Calculated properties

LiNbO3-type zinc metatitanate, -0.8% strain applied along the [1-100] axis by AM05 → theoretical direct band gap 2.959 eV; vs expt.: unstrained ZnTiO3 (R-3): band gap 3.1 eV
Y2H2SeS3 (Pm), -1.5% uniaxial strain along [010] by HSE06+D3(BJ) → theoretical direct band gap 2.986 eV, strain energy per atom 1.205 meV/atom, stress along the uniaxial loading direction (positive for tension) -1.239 GPa
indium monosulfide (InS) (R-3m) by r2SCANh → theoretical direct band gap 1.820 eV; vs expt.: InS (orthorhombic, Pnnm): smallest direct gap 2.58 eV (single crystal, 10 K, optical absorption)
zinc oxide (ZnO) (I4cm) by DD-r2SCANH → theoretical direct band gap 3.231 eV; vs expt.: ZnO (wurtzite, P63mc): band gap 3.44 eV (low temperature)